First-principles data

At the r²SCAN level, WCo12 [Im-3] shows a cell volume per atom of 11.6 Å^3/atom. Measurements on UNi2Si2 (I4/mmm) find a volume of 15.01 Å³/atom (diffraction). According to MACE-MPA-0 (machine-learned potential), UNi2Si2 [P4/nmm] (remark: not the ground state) has a cell volume per atom of 14.9 Å^3/atom. According to GGA-PBEsol, orthorhombic CsKMoOF₅ [Imm2, orthorhombic] has a cell volume per atom of 19.3 Å^3/atom. At the vdW-DF3-opt2 level, trigonal In₄Al₂N₅As [P3m1, trigonal] shows a cell volume per atom of 15.7 Å^3/atom. At the MACE-MPA-0 (machine-learned potential) level, trigonal Sr₂AgHgBi₂ [P3m1, trigonal] (biaxial ε∥ = -0.75%, (0001) plane) shows a cell volume per atom of 32.1 Å^3/atom. At the r²SCAN level, monoclinic Cu₂SnTe₃ [Cc, monoclinic] shows a cell volume per atom of 28.7 Å^3/atom. According to r²SCAN+rVV10, Kr [Im-3m] (at 1 GPa) has a cell volume per atom of 38.3 Å^3/atom. According to r²SCAN, tetragonal Al₂CS [P-4m2, tetragonal] has a cell volume per atom of 15.2 Å^3/atom. According to r²SCAN, orthorhombic Nb₃Ru [Cmcm, orthorhombic] (biaxial ε∥ = +2%, (001) plane) has a cell volume per atom of 17.0 Å^3/atom. At the SOGGA level, Zr2Ti2Ag [Cmmm] shows a cell volume per atom of 18.7 Å^3/atom. According to PET-OMAD-S (machine-learned potential), triclinic Cu₂ZnCdGa₂S₆ [P1, triclinic] (biaxial ε∥ = +1.2%, (001) plane) has a cell volume per atom of 19.7 Å^3/atom. According to EAM (force field), monoclinic Co₂Cu₅Ni₅ [C2/m, monoclinic] (biaxial ε∥ = +1.5%, (001) plane) has a cell volume per atom of 11.4 Å^3/atom. At the HSE level, trigonal BaPb₂Te₃ [P-3m1, trigonal] (biaxial ε∥ = -1%, (0001) plane) shows a cell volume per atom of 37.1 Å^3/atom. According to r²SCAN, cubic FePtPdCu [F-43m, cubic] has a cell volume per atom of 13.6 Å^3/atom. According to GGA-PBEsol, tetragonal BaLaC [P4/nmm, tetragonal] has a cell volume per atom of 29.6 Å^3/atom. At the MACE-MPA-0 (machine-learned potential) level, tetragonal CaLaZn [I4mm, tetragonal] ([100] axis strained uniaxially by +0.8%) shows a cell volume per atom of 31.1 Å^3/atom.